DFT results

TiWSi4 [C2/m], (100) surface, 13.6 Å film by WC (remark: doubtful: it includes the strain energy of another functional's geometry) -> surface energy 1.42 J/m2
Zr4C3O [Cmmm], P substituting for O, 1 in 4 by r²SCAN+rVV10 -> density of states within about 0.4 eV of the Fermi level 0.236 states/eV per atom
Ca2Ag3AuSi2S8 [P2] by SCAN+rVV10 -> hole mass (harmonic mean over directions) 1.156 m_e, median energy of the optical transitions 5.828 eV
Ta5W4Ru [No. 123], (110) face, 9.0 Å thick film by HSE06 (remark: doubtful: it includes the strain energy of another functional's geometry) -> surface energy 3.22 J/m2
GeSi7C7Sn [No. 8], neutral silicon antisite on the carbon site (Si_{C}) (site 2 of 7), 48-atom supercell, elemental reference states by PET-OMat-S (machine-learned potential) -> formation energy 2.80 eV
Mg5BeS3Te3 [No. 8] by AK13 -> median energy of the optical transitions 7.206 eV
TaZn3 [No. 194], (0001) face, 11.1 Å thick film by r²SCAN+SOC -> surface energy 1.91 J/m2
ZnGeSe [P3m1] by PBEsol -> density of states within about 0.4 eV of the Fermi level 0.335 states/eV per atom
Cd2Zn3S2Se3 [Imm2], (100) surface, 6.0 Å film by HSE06 -> ionization energy 6.13 eV
Ba2GaSn6 [No. 225], substitutional silicon impurity at the gallium site (Si_{Ga}), 1 in every 4 substituted by r2SCAN -> lattice constant a 10.37 Å
cubic ScF3 by HSE06 -> lattice constant a 4.034 Å; vs measured: a = 4.013 Å (300 K, diffraction)
Rb3NiO2 [No. 136], (100) face, 9.3 Å thick film by r2SCAN -> work function 2.05 eV
Fe2PtAu [No. 123], (110) face, 3.8 Å thick film by LDA (remark: doubtful: it includes the strain energy of another functional's geometry) -> surface energy 2.52 J/m2
NaHgPbSb [No. 216], substitutional selenium impurity at the antimony site (Se_{Sb}), 1 in every 8 substituted by PET-OMAD-S (machine-learned potential) -> substitution energy -0.94 eV
Cu5ZnO8 [No. 119], substitutional lithium impurity at the copper site (Li_{Cu}) (4-fold site), 1 in every 10 substituted by HSE06 (remark: doubtful: the run may have ended in a false, metastable or unconverged electronic or spin state) -> density of states within about 0.4 eV of the Fermi level 0.198 states/eV per atom, spin polarisation near the Fermi level -32.53 %
MoTiTe4 [No. 187], neutral tellurium antisite on the titanium site (Te_{Ti}), 24-atom host supercell by LDA -> density of states within about 0.4 eV of the Fermi level 0.359 states/eV per atom
SrHOBr [No. 186] by HSE06 -> volume 20.4 Å³/atom
Rb2InGaAs2O [No. 1] by PBEsol -> volume 25.6 Å³/atom
KCd2Zn2As3 [R-3m], (11-20) surface, 10.5 Å film by HSE12 -> electron affinity 3.38 eV
AuSnSb [No. 216] by r2SCAN -> density of states within about 0.4 eV of the Fermi level 0.354 states/eV per atom
LaB4C4 [No. 187] by HSE12 -> density of states within about 0.4 eV of the Fermi level 0.249 states/eV per atom
Sr2TeH2 [No. 139], (100) face, 6.2 Å thick film by PET-OMAD-S+D3(BJ) (machine-learned potential) -> surface energy 1.22 J/m2
In4GaAl3Sb8 [No. 160], substitutional silicon impurity at the indium site (Si_{In}) (site 1 of 2), 1 in every 8 substituted by HSE06 -> theoretical widest gap near the Fermi level 0.430 eV, theoretical gap between filled and empty levels 0.000 eV
YbAuSb [P63mc], (10-10) surface, 8.1 Å film by r2SCAN (remark: doubtful: the average over energy may be far from the value at the Fermi level itself, and can even change the other way) -> density of states within about 0.2 eV of the Fermi level 2.350 states/eV per atom
Ca5AuZn4 [No. 123], neutral vacant zinc site (Va_{Zn}) (site 1 of 2), 40-atom host supercell by MVS -> density of states within about 0.4 eV of the Fermi level 0.611 states/eV per atom
Sr2NiGe2 [No. 12], (010) face, 6.4 Å thick film by r²SCAN+SOC -> work function 3.28 eV
Na2Ba2UO2S4 [No. 2] by DD-r²SCANH -> theoretical widest gap near the Fermi level 3.190 eV, theoretical gap between filled and empty levels 3.190 eV
AgCuZn2 [R-3m], (11-20) surface, 4.1 Å film by SOGGA (remark: doubtful: it includes the strain energy of another functional's geometry) -> surface energy 1.40 J/m2
ScIn2Al3N6 [No. 8], neutral aluminum antisite on the indium site (Al_{In}) (site 2 of 2), 36-atom supercell, elemental reference states by r2SCAN -> formation energy -3.28 eV
Co2Pt6Ni [Fmmm] by r2SCAN -> density of states within about 0.2 eV of the Fermi level 0.718 states/eV per atom, spin polarisation near the Fermi level -51.54 %, largest spin moment on one atom 2.261 μB
IrCuZn6 [Pmm2] by vdW-DF3-opt2 -> density of states within about 0.4 eV of the Fermi level 0.297 states/eV per atom
ullmannite-type IrBiTe, (001) face, 6.5 Å thick film by r2SCAN -> ionization energy 4.75 eV